Simulation summary

Formula  Space group  Case  Theory  Remark  Result  measured
BeAl<sub>2</sub>C<sub>2</sub>  I-42d  -  r2SCAN meta-GGA  -  magnetization M 0.0 μB per atom  -
SnI<sub>2</sub>F<sub>2</sub>  I4/mmm  -  r2SCAN+rVV10  -  magnetization M 0.0 μB per atom  -
orthorhombic Co2 Na1 O4  Pmm2  -  r2SCAN+U  -  volume per atom 11 Å³/atom  -
TbB2H2  P-3m1  -  DFT (PBE)  4f moments left out  magnetization M 0.0 μB per atom  -
V<sub>2</sub>O<sub>3</sub>F  Amm2  -  r2SCAN+U  -  E<sub>form</sub> -2.7 eV atom⁻¹  -
Li2ZnTiO4  I-4  -  r2SCAN meta-GGA  -  optical dielectric constant calculated with r2SCAN 3.43  -
RhI3  C2/m  -  HSE06 hybrid DFT  -  calculated E<sub>g</sub> (direct) 2.01 eV  optical gap 1.2 eV (powder)
chalcopyrite AgAlS<sub>2</sub>  -  -  r2SCANh  -  calculated E<sub>g</sub> (direct) 3.20 eV; mass per unit volume 3.89 g/cm3; energy relative to competing phases -87 meV per atom  band gap 3.19 eV (single crystal, 300 K, thermoreflectance), density 3.94 g/cm³ (chalcopyrite)
LuMgAl  P-62m  no spin  r2SCAN meta-GGA  -  E<sub>form</sub> -0.3 eV atom⁻¹  -
Ag<sub>2</sub>GeTe<sub>2</sub>  P-3m1  -  DFT (PBE)  -  volume per atom 26 Å³/atom  -
YFe<sub>2</sub>O<sub>4</sub>  P2<sub>1</sub>/m  -  r2SCAN+U  -  calculated band gap E<sub>g</sub> 1.4 eV  -
tetragonal dicesium cerium hexachloride (Cs2CeCl6)  #87  -  DFT (PBE)  -  volume per atom 37 Å³/atom  Cs2CeCl6 (P-3m1): volume 32.48 Å³/atom (diffraction)
NaScSe2  Fd-3m  -  DFT (PBE)  -  magnetization M 0.0 μB per atom  -
GdCu<sub>2</sub>  Imma  -  r2SCAN+rVV10  -  volume per atom 18 Å³/atom  -
In<sub>2</sub>IBr  Amm2  -  HSE06 hybrid DFT  -  calculated E<sub>g</sub> (direct) 1.58 eV  -
Hf<sub>2</sub>TiNbGe<sub>2</sub>  P4<sub>2</sub>/mmc  -  r2SCAN meta-GGA  -  mass per unit volume 9.97 g/cm3; energy relative to competing phases -7 meV per atom; cohesive energy 6.01 eV atom⁻¹; DOS at E<sub>F</sub> 0.65 per eV per atom  -